DFT results

Heusler Co2MnGe; LDA; net spin moment 1.3 μ_B/atom; vs experiment: saturation moment per atom = 1.27 μB (low temperature compared to Tc, SQUID magnetometry)
C4H8Cl2N8Zn (space group P21/c); LDA (remark: doubtful); electron effective mass 2.67 m₀
Sb2AuTe4 (space group P3m1); HSE06 (remark: doubtful: it includes the strain energy of another functional's geometry); E_f 0.1 eV atom⁻¹
Bi2AgPd9 (space group P4/mmm), external pressure of 4 GPa; r2SCAN-L; average DOS within approximately ±0.4 eV of the Fermi level 0.620 states/eV per atom
BaSi2 (space group P4332); PET-OMat-S (machine-learned potential); mean atomic volume 26 Å³ per atom; vs experiment: BaSi2 (P-3m1): volume = 25.20 Å³/atom (diffraction)
Ga2Au2Pd3 (space group C2/m); GGA-PBEsol; lowest ω_opt(Γ) (< 0 if imaginary) 66.09 1/cm
Zn2Hg2S3Te (space group R3m); PBE0; theoretical direct band gap 0.390 eV
Cu2Pd3Mg (space group P-3m1); r2SCAN-L; average DOS within approximately ±0.2 eV of the Fermi level 0.212 states/eV per atom
FeLiC2O6 (space group R-3); PET-OMat-S (machine-learned potential) (remark: not the ground state); bulk modulus B0 71 GPa
C18Br6 (space group Fdd2); GW (G₀W₀@PBEsol); theoretical direct band gap 2.651 eV
Cd4GeSiO8 (space group P2/m), biaxially strained by +2.4% in the (010) plane; LDA; electron effective mass 0.15 m₀
Ga2Ni4YLa (space group P-6m2), biaxially strained by +3.6% in the (0001) plane; HSE06; average DOS within approximately ±0.2 eV of the Fermi level 0.473 states/eV per atom; E(ε) − E(0) 28.08 meV atom⁻¹; average in-plane stress (σxx + σyy)/2 (tensile > 0) 6.876 GPa
Ni5PdCo3Fe3 (space group Pmm2), external pressure of 8 GPa; GGA-PBEsol; largest Co–ligand distance in the first coordination shell 2.543 Å; ΔV/V -3.260 %
NbCuSe3 (space group R-3); PBEsol+DMFT; largest screened d-shell local moment in the paramagnetic phase 0.031 μ_B; largest equal-time local magnetic moment of any d shell 1.686 μ_B; quasiparticle mass renormalisation 1.044
C5FeO5 (space group C2/c), external pressure of 1 GPa; LDA; electron effective mass 4.46 m₀
TaCaNO2 (space group P4/mmm); LDA; C33 477.8 GPa; C44 99.71 GPa; polycrystalline Poisson's ratio ν (Hill average) 0.263; longitudinal sound speed in the polycrystalline material 7.425 km s⁻¹; polycrystalline shear wave velocity 4.212 km s⁻¹; Debye temperature ΘD from the average sound velocity 603.1 K
Co5CuTi6 (space group Cmmm); GGA-PBEsol; bulk modulus B0 174 GPa
PdCu (space group R-3m), at 6 GPa; r²SCAN; cell parameter a 2.679 Å; c-axis lattice parameter 12.54 Å; density ρ 10.86 g/cm^3; avg. NN distance rNN 2.600 Å; shortest Pd–neighbor distance in the first coordination shell 2.600 Å; largest Pd–ligand distance in the first coordination shell 2.679 Å
Ge5H10N2Te2 (space group C2/c), external pressure of 6 GPa; sX-LDA; theoretical band gap 2.2 eV
Be5Cd2S7 (space group R3m); r²SCAN; mean atomic volume 17 Å³ per atom
BiBaPO6 (space group P312); r²SCAN; theoretical band gap 1.9 eV
Zn2CdMg3S6 (space group Cm); PET-OMAD-S (machine-learned potential); E_f -1.1 eV atom⁻¹
InNa5F8 (space group I-4); PET-MAD-S 1.6 (machine-learned potential); Debye temperature ΘD from the average sound velocity 353.3 K
AgLiK2Br2Cl2 (space group Pmm2); CAM-B3LYP; photon energy at which the absorption coefficient reaches 10 μm⁻¹ 8.063 eV; reflectance at 589 nm 5.541 %; n at 589 nm 1.616; imaginary refractive index (589 nm) 0.000; n at 193 nm 1.776; imaginary refractive index (193 nm) 0.000
SnWCa4O8 (space group P4/mmm); MACE-MPA-0 (machine-learned potential) (remark: without LO-TO splitting); top zone-centre optical mode 745 1/cm
AlNi4Sc2Si3 (space group P-4m2), under +2.25% shear between [110] and [001]; MS-PBEl; average DOS within approximately ±0.2 eV of the Fermi level 0.555 states/eV per atom
CuNi9Fe2 (space group P4/mmm); GGA-PBEsol; cell parameter a 3.484 Å; c-axis lattice parameter 10.46 Å; density ρ 9.203 g/cm^3; avg. NN distance rNN 2.445 Å
Co4La2SiGeN2 (space group Amm2), AFM, alternating (010) planes; GGA-PBEsol; average DOS within approximately ±0.4 eV of the Fermi level 0.845 states/eV per atom; maximum spin magnetic moment on a single atom 0.000 μ_B; energy difference ΔE relative to the calculation started from ferromagnetic (FM) order 4.34 meV per Co atom
Ga7AlAs2Sb6 (space group Pm), +2.4% biaxial strain in the (001) plane; TPSS; theoretical band gap 0.0 eV
SnPb2TeO4Br2 (space group Amm2), -2.4% biaxial strain in the (100) plane; r2SCAN+SOC; mean atomic volume 20 Å³ per atom
Nb5TaC6 (space group R32); r²SCAN; mean atomic volume 13 Å³ per atom
NaAs4N3O6 (space group P6/mmm); rev-vdW-DF2; electron effective mass 0.40 m₀